DFT results

rev-vdW-DF2 predicts that Si2CGe [R3m, No. 160] (remark: doubtful) has a density of states N(E) averaged over approximately EF ± 0.4 eV of 0.178 states/eV per atom.
HSE06 predicts that a sheet of InS has a CBM depth below vacuum of 4.29 eV.
PBEsol gives Al substituting for Ge in Li4Ag2ZnGe [R3m] (1 in 4) a lattice parameter along the a axis of 4.374 Å, a c-axis lattice parameter of 21.49 Å, an average distance from the dopant site to its 8 nearest neighbors of 2.697 Å and a volumetric strain based on volume per atom of 0.332 %.
PBE predicts that the (001) surface of InI [Cmcm, No. 63] (11.7 Å slab) has a specific surface energy of 0.12 J/m².
PBEsol gives a boron substitutional on germanium in Ge2SiN4 [I-42d, No. 122] (sublattice concentration 1/8) a theoretical largest Eg near the Fermi energy of 2.564 eV and a theoretical energy gap between occupied and unoccupied states of 0.000 eV.
SevenNet-0 (machine-learned potential) predicts that a neutral silicon vacancy (site 4 of 5) in Ge7Si5 [Cm, No. 8] (36-atom cell, Si-rich growth conditions) has an E_f of 1.27 eV.
vdW-DF-cx gives Nb2TaN3 [P-6m2, No. 187] ((0001) biaxial strain, ε∥ = +1.5%) a density of states N(E) averaged over approximately EF ± 0.4 eV of 0.142 states/eV per atom.
PBEsol predicts that the (001) surface of A15 Ta (8.5 Å slab) has an average distance from each atom to its closest neighbor of 2.629 Å, a geometric slab thickness excluding atomic radii of 7.699 Å and a shortest interatomic distance of 2.521 Å.
HSE06@PBE gives the (010) surface of Al3InN4 [Cm, No. 8] (8.0 Å slab) an ionization energy of 6.30 eV.
PET-OMat-S (machine-learned potential) predicts that a bismuth substitutional on tin in zeta′-SnAu5 (sublattice concentration 1/4) has a substitutional energy of 0.50 eV.
PBE+U predicts that a neutral manganese vacancy (site 2 of 2) in Cr2MnO4 [F-43m, No. 216] (supercell size: 28 atoms) has a theoretical largest Eg near the Fermi energy of 2.059 eV and a theoretical energy gap between occupied and unoccupied states of 0.000 eV. Experiment gives undoped Cr2MnO4 (Fd-3m) a band gap of 2.5 eV (single crystal, 10 K, optical conductivity onset from reflectivity).
LDA predicts that the (010) surface of Fe3Mn [Cmmm, No. 65] (3.9 Å slab) (remark: doubtful) has a theoretical bandgap of 0.00 eV.
PBE gives the (110) surface of anatase TiO2 [I41/amd] (5.4 Å film) a specific surface energy of 0.88 J/m². Experimentally, TiO2 (anatase, I41/amd) has a mean surface energy of 0.7 J/m².
HSE06@PBE predicts that HgNa2O2 [I4/mmm, No. 139] has a theoretical bandgap of 3.19 eV.
PBEsol predicts that a nitrogen substitutional on carbon in Ga2CO [P3m1, No. 156] (sublattice concentration 1/9) has a lattice parameter along the a axis of 3.305 Å, a c-axis lattice parameter of 5.201 Å, an average distance from the dopant site to its 4 nearest neighbors of 1.968 Å and a volumetric strain based on volume per atom of -0.253 %.
PBEsol predicts that Y3HoN4 [Pm-3m] has a total magnetic moment per atom of 0.50 μB per atom.
PET-OMat-S (machine-learned potential) gives WK2Cl6 [Fm-3m, No. 225] a formation energy per atom of -1.54 eV/atom. Experimentally, it has a formation enthalpy of -1380 kJ/mol, or -1.589 eV/atom (single crystal, 298 K).
PBE predicts that the (010) surface of cotunnite-type CaH2 [Pnma, No. 62] (7.1 Å slab) (remark: doubtful: it includes the strain energy of another functional's geometry) has a specific surface energy of 0.64 J/m².
r2SCAN gives the (110) surface of PtRuNb2 [P4/mmm, No. 123] (4.0 Å slab) (remark: doubtful) a density of states N(E) averaged over approximately EF ± 0.2 eV of 0.977 states/eV per atom.
PBEsol gives LiSr2Ge3 [Pnnm] a theoretical bandgap of 0.00 eV.
optB88-vdW predicts that MoTiN [I4_1md, No. 109] (remark: doubtful: it includes the strain energy of another functional's geometry) has a formation energy per atom of -0.95 eV/atom.
rVV10 gives a neutral selenium-on-antimony antisite (site 3 of 3) in GeBiSb3Se7 [P3m1, No. 156] (supercell size: 36 atoms) (remark: doubtful: the moment doesn't fit the electron count, so bands are partly filled on this k-mesh) a total magnetic moment per cell of 0.538 Bohr magnetons and a largest atomic spin magnetic moment of 0.052 Bohr magnetons.
PBEsol predicts that the (11-20) surface of Sn2PbAu2Mg [R3m, No. 160] (9.2 Å slab) (remark: doubtful) has a density of states N(E) averaged over approximately EF ± 0.2 eV of 0.394 states/eV per atom.
r2SCAN gives ThGaSi [I-4m2] a formation energy per atom of -0.65 eV/atom.
PBE+D3(BJ) gives an antimony substitutional on sulfur in Ga2CS [R3m, No. 160] (sublattice concentration 1/7) a substitutional energy of 2.99 eV.
r2SCAN gives a neutral silicon vacancy (next to 4 Si) in SnSi7 [P-43m, No. 215] (32-atom cell, Si-rich growth conditions) an E_f of 2.98 eV.
PBE+D3(BJ) predicts that AgAu4 [Immm, No. 71] (remark: doubtful: it includes the strain energy of another functional's geometry) has a formation energy per atom of -0.02 eV/atom.
PET-OMat-S (machine-learned potential) predicts that the (10-10) surface of CoRh [R-3m, No. 166] (6.1 Å slab) has a specific surface energy of 2.24 J/m².
vdW-DF-cx gives Sn2ZrHfS8 [C222, No. 21] (remark: doubtful: it includes the strain energy of another functional's geometry) a formation energy referenced to the I-4m2 phases of ZrSnS4 and HfSnS4 of 0.002 meV/atom.
SevenNet-0 (machine-learned potential) predicts that SnGeTi2O8 [P3, No. 143] has a highest Γ-point phonon frequency of the simulation cell of 1004 cm-1.
BLYP gives IrRuV2O8 [P2/m, No. 10] a theoretical bandgap of 0.00 eV.
PBE gives the (0001) surface of Fe2O3 [R-3c, No. 167] (8.9 Å slab) a total magnetic moment per atom of 1.17 μB per atom.